Calculated properties

Formula & Symmetry & System & Theory & Remark & Result & observed \\
\hline
SrCaW$_2$O$_8$ & I$\bar{4}$ & - & PBEsol & - & lowest optical phonon at the zone centre (negative if imaginary) 71.35 cm⁻¹; mean electronic relative permittivity 3.769; long-wavelength refractive index (mean over directions) 1.941; birefringence (extraordinary less ordinary index) 0.018 & - \\
GdCoGe$_3$ & Fmm2 & - & PBEsol & - & net magnetic moment 1.37 μB/atom & - \\
HfZrCN & Pmn2$_1$ & in the HfMoCN lattice & PBEsol & - & density of states within about 0.2 eV of the Fermi level 0.260 states/eV per atom & - \\
ZnHg$_4$S$_4$Te & I$\bar{4}$ & - & r2SCAN & - & lowest optical phonon at the zone centre (negative if imaginary) 23.43 cm⁻¹ & - \\
ZrTiSe$_4$ & P2/m & - & r2SCAN+D3(BJ) & doubtful: the gap is so narrow that the bands may be crossed or inverted & calculated smallest direct gap 0.257 eV & - \\
ZnMoS$_4$ & P2/c & - & r2SCAN+rVV10 & - & formation energy -0.53 eV/atom & - \\
alpha-quartz silicon dioxide & P3$_2$21 & strained +6.75% in shear between [1$\bar{1}$00] and [0001] & HSE06 & without LO-TO splitting & highest zone-center phonon frequency 1217 cm-1 & unstrained SiO2 (P3221): highest zone-centre phonon 1157 cm⁻¹ (1.5 K, infrared reflectivity fit) \\
ZrPdAl & P6$_3$/mmc & - & PBEsol+DMFT & - & largest lasting moment of a d shell in the paramagnet 0.000 μB; largest instantaneous moment of a d shell 0.834 μB; mass enhancement of the quasiparticles 1.009 & - \\
Zr$_3$Pd$_4$Bi$_3$As & I222 & - & r2SCAN & - & calculated band gap 0.44 eV & - \\
MgHg3Te4 & Amm2 & on the lattice of CdHg3Te4 & HSE06 & - & calculated smallest direct gap 0.492 eV & - \\
Mg$_2$Hf$_4$CN & P$\bar{3}$m1 & - & MACE-MPA-0 (machine-learned potential) & - & shear modulus (Hill average) 30.03 GPa; Young's modulus (Hill average) 80.87 GPa; elastic constant C11 155.6 GPa; elastic constant C12 82.15 GPa; elastic constant C13 43.55 GPa; elastic constant C33 146.9 GPa & - \\
vanadium digermanide & I4/mmm & - & PBEsol & - & volume 14.3 Å³/atom & - \\
Al$_3$GaO$_4$ & P1 & uniaxial strain ε = +1.2% along [001] & evGW@r2SCAN & - & calculated band gap 4.80 eV & - \\
α-VIr & Cmmm & -1.5% uniaxial strain along [100], other dimensions held & SevenNet-l3i5 (machine-learned potential) & doubtful: it relaxed to a cell whose proportions differ from the given one's by over 8% & energy relative to the unstrained cell 2.825 meV/atom; uniaxial stress, positive in tension -4.408 GPa & - \\
Zn$_3$Ga$_2$O$_6$ & R3m & - & PBEsol & without LO-TO splitting & highest zone-center phonon frequency 662 cm-1 & - \\
Ge$_2$S$_3$Te & P3m1 & - & HSE06 & - & calculated band gap 0.00 eV & - \\